In the lab, KAsF6 (R-3) shows a volume of 14.17 Å³/atom (291 K, diffraction). When KAsF6 (R-3) is calculated with DFT-PBEsol, the volume is 14.6 Å³ per atom. As measured, SrO2 (I4/mmm) has a volume of 13.76 Å³/atom (diffraction). When SrO2 (Cmcm) is calculated with TM (remark: doubtful: it relaxed to a cell whose proportions differ from the given one's by over 8%), the volume is 17.1 Å³ per atom. When unstrained BaTiO3 (R3m) is measured, the volume is 12.83 Å³/atom (diffraction). When rhombohedral BaTiO3 (under biaxial strain of +0.8% in the (0001) plane) is calculated with DFT-PBEsol, the volume is 12.9 Å³ per atom. We ran GFN1-xTB (tight binding) on GaAl2PAs2 (P3m1, trigonal) (under 1 GPa pressure) and found that its volume is 21.8 Å³ per atom. We ran PET-MAD-S 1.6+D3(BJ) (machine-learned potential) on Ba2SrNP (P4/mmm, tetragonal) and found that its volume is 28.4 Å³ per atom. When Mn3CoNi2 (Pmmm, orthorhombic) is calculated with MEAM (force field) (remark: not the ground state), the volume is 11.6 Å³ per atom. When RbBrF (I4/mmm, tetragonal) is calculated with DFT-PBEsol, the volume is 26.2 Å³ per atom. When NiMoO3 (R-3) (+2% biaxial strain in the (0001) plane) is calculated with PET-OMat-S (machine-learned potential) (remark: doubtful: it relaxed to a cell whose proportions differ from the given one's by over 8%), the volume is 11.4 Å³ per atom. When Pb4CaTe5 (I4/mmm) is calculated with PET-OMat-S (machine-learned potential), the volume is 35.0 Å³ per atom. In the lab, unstrained Ga2S3 (Cc) shows a volume of 21.34 Å³/atom (294 K, diffraction). We ran DFT-PBEsol on hexagonal Ga2S3 (P61, hexagonal) (under biaxial strain of +1% in the (0001) plane) and found that its volume is 21.7 Å³ per atom. We ran PET-MAD-S 1.6 (machine-learned potential) on Rb3RhF6 (R-3, rhombohedral) and found that its volume is 18.6 Å³ per atom. We ran DFT-HSE06 on Zr3VP4 (P3m1, trigonal) and found that its volume is 17.1 Å³ per atom. We ran PET-OMat-S+D3(BJ) (machine-learned potential) on Ga3AsSb2 (Pmm2) and found that its volume is 26.8 Å³ per atom. When Hg3Sn2Se2Te3 (R3m, rhombohedral) is calculated with DFT-PBEsol, the volume is 26.7 Å³ per atom. When W5NbRh2 (P-4m2) is calculated with r2SCAN-L, the volume is 15.9 Å³ per atom. Experiment gives Sc2O2S (P63/mmc) a volume of 13.43 Å³/atom (diffraction). When Sc2O2S (P-3m1, trigonal) is calculated with AM05, the volume is 13.3 Å³ per atom.